Computed values

Q: What does PBEsol give for trigonal HfZrCN (P3m1) (-1.2% [1-100] uniaxial strain)?
A: The cell volume per atom is 12.0 Å^3/atom.

Task: estimate the r²SCAN result for tetragonal ordered PbSe0.5Te0.5 (P4/mmm).
Answer: computed lowest direct bandgap 0.434 eV
Measurements on PbSe0.5Te0.5 (alloy, Fm-3m) find a band gap of 0.3 eV (300 K, optical gap).

Q: What does PET-OMAD-S (machine-learned potential) give for Ta2NbRu3 (P4/mmm) (-3% biaxial strain in the (001) plane)?
A: The strain energy is 19.54 meV atom⁻¹ and the direction-averaged in-plane stress σ_ip (positive for tension) is -7.464 GPa.

Q: What does GW (G0W0@PBE) give for orthorhombic HfSiO4 (Cmmm) ((100)-plane biaxial strain: +1.2%)?
A: The computed lowest direct bandgap is 3.698 eV.

Q: What does PBE give for tetragonal NiAgCu2 (P4/mmm)?
A: The formation energy is 0.13 eV/atom.

Task: estimate the r²SCAN result for PbZnSeTe (P3m1) (remark: doubtful: it includes the strain energy of another functional's geometry).
Answer: formation energy -0.47 eV/atom

Task: estimate the PBE+U result for beta-CsCoO2.
Answer: cell volume per atom 20.0 Å^3/atom

Q: What does PBE give for rhombohedral BaSrLaRuO6 (R3)?
A: The magnetization M is 0.30 Bohr magnetons per atom.

Q: What does SevenNet-0 (machine-learned potential) give for cubic La2FeAlO6 (Fm-3m) (under 2.5 GPa)?
A: The cell volume per atom is 11.5 Å^3/atom.

Q: What does PET-MAD-S 1.6 (machine-learned potential) give for orthorhombic MoW2Se9 (Cmmm) (remark: without LO-TO splitting)?
A: The ω_max(Γ) is 268 cm^-1.

Task: estimate the MACE-MPA-0 (machine-learned potential) result for WFeCo3Cu3 (P-4m2).
Answer: formation energy 0.16 eV/atom

Q: What does PET-MAD-S 1.6 (machine-learned potential) give for monoclinic In4GaAlSb6 (Cm) (remark: without LO-TO splitting)?
A: The ω_max(Γ) is 296 cm^-1.

Q: What does PET-OMat-S (machine-learned potential) give for tetragonal Mn2PtNi9 (P4/mmm)?
A: The lowest zone-centre optic mode frequency (negative when imaginary) is 91.77 cm^-1.

Q: What does PET-OMAD-S (machine-learned potential) give for monoclinic ordered Sc0.6Ga0.4N (C2/m)?
A: The VRH shear modulus G is 130.8 GPa and the Hill-averaged Young's modulus is 325.1 GPa.

Task: estimate the PBEsol result for tetragonal SrPbTi2O6 (P4/mmm) ((001)-plane biaxial strain: -1%) (remark: doubtful).
Answer: electron effective mass 0.58 m_e

Task: estimate the rev-vdW-DF2 result for trigonal InGa2BN4 (P3m1) (under 8 GPa).
Answer: electron effective mass 0.21 m_e